Simulation summary

PBEsol run on AlInSc2N4 (P2/m) finished: shear modulus (Hill average) = 131.5 GPa, Young's modulus (Hill average) = 327.0 GPa, Poisson's ratio (Hill average) = 0.243, longitudinal speed of sound in a polycrystal = 8.392 km/s, transverse speed of sound in a polycrystal = 4.887 km/s
r2SCAN run on Pr2CaS3 (P-3m1) finished: net moment = 0.88 μB per atom
DD-RSH-CAM run on tetragonal LaVO4 (I41/amd) finished: calculated band gap = 6.39 eV [experimental value: LaVO4 (monoclinic monazite, P21/c): band gap = 3.5 eV (powder)]
PBEsol run on HfVB4 (Pmmm), 1 + 1 superlattice finished: calculated band gap = 0.00 eV
PBEsol run on Ba4AsSe2Cl (P2/m) (remark: without LO-TO splitting) finished: top optical phonon = 144 cm⁻¹
MS2 run on In6ZrMg (P4/mmm) finished: density of states within about 0.2 eV of the Fermi level = 0.475 states/eV per atom
r2SCAN run on Ag2Sr2AsPO8 (Amm2), -1% [010] uniaxial strain finished: calculated smallest direct gap = 2.947 eV
DD-r²SCANH run on Cd2SrO3 (Immm), lattice fixed to that of SrZn2O3 finished: calculated band gap = 2.20 eV
PBEsol run on Nb2MgO5 (Cmcm) finished: volume = 14.1 Å³ per atom
OFR2 run on Cu2AgAu (P4/mmm) finished: density of states within about 0.2 eV of the Fermi level = 0.262 states/eV per atom, mean Fermi velocity = 8.847 10⁵ m/s
SevenNet-0 (machine-learned potential) run on Pd2SrSiSb (I4mm) finished: shear modulus (Hill average) = 16.03 GPa, Young's modulus (Hill average) = 45.16 GPa, elastic constant C11 = 120.5 GPa, elastic constant C12 = 57.86 GPa, elastic constant C13 = 71.49 GPa, elastic constant C33 = 96.23 GPa
r2SCAN run on InAl5P6 (C222) (remark: doubtful) finished: mean electron mass = 0.34 electron masses
mBJ run on GeSi4C5 (I-4) finished: hole mass (harmonic mean over directions) = 0.492 m_e
r²SCAN+D3(BJ) run on Sn2ZrS3Se3 (P3m1) finished: density = 4.997 g/cm³, mean distance to the nearest neighbour = 2.619 Å, lattice constant a = 3.737 Å, lattice constant c = 18.18 Å, mean distance from the Sn site to its 6 nearest neighbours = 2.640 Å
PBEsol run on LiNaSeO4 (I-4) (remark: without LO-TO splitting) finished: top optical phonon = 847 cm⁻¹
PBEsol run on PdTa2Sb3 (P-4m2), lattice fixed to that of Zr2PdSb3 finished: lowest optical phonon at the zone centre (negative if imaginary) = 67.81 cm⁻¹
PBEsol run on YLaRbKTe4 (P2/m), under biaxial strain of -0.8% in the (001) plane finished: calculated smallest direct gap = 1.287 eV
MACE-MPA-0 (machine-learned potential) run on SrCu2O3 (Cmmm) finished: volume = 13.7 Å³ per atom
HISS+SOC run on ZnMg2As2 (P3m1) finished: calculated band gap = 1.35 eV
LDA run on ZrVS4 (Cm), on the lattice of ZrMoS4 finished: density of states within about 0.2 eV of the Fermi level = 0.582 states/eV per atom, spin polarisation near the Fermi level = 21.52 %, largest spin moment on one atom = 0.784 μB
BEEF-vdW run on GaZnAu2Pb (P3m1) finished: energy of formation = -0.09 eV per atom
r2SCAN run on In4GaAs3P2 (R3m) finished: lattice constant a = 4.199 Å, lattice constant c = 51.61 Å, density = 5.157 g/cm³, mean distance to the nearest neighbour = 2.547 Å, shortest distance from Ga to its first shell of neighbours = 2.451 Å, longest distance from Ga to its first shell of neighbours = 2.517 Å
PET-OMAD-S (machine-learned potential) run on PbCdAg2Se2Te2 (Fmm2) finished: shear modulus (Hill average) = 9.70 GPa, Young's modulus (Hill average) = 27.05 GPa, Poisson's ratio (Hill average) = 0.395, longitudinal speed of sound in a polycrystal = 2.954 km/s, transverse speed of sound in a polycrystal = 1.231 km/s, elastic Debye temperature = 132.3 K
r²SCAN+rVV10 run on AlGa7S8 (P3m1), +1% [11-20] uniaxial strain finished: volume = 21.7 Å³ per atom